compound	method	atomic volume [Å³ per atom]	expt.
pyrite-type platinum diantimonide	PET-OMAD-S (machine-learned potential)	22	volume 22.28 Å³/atom (diffraction)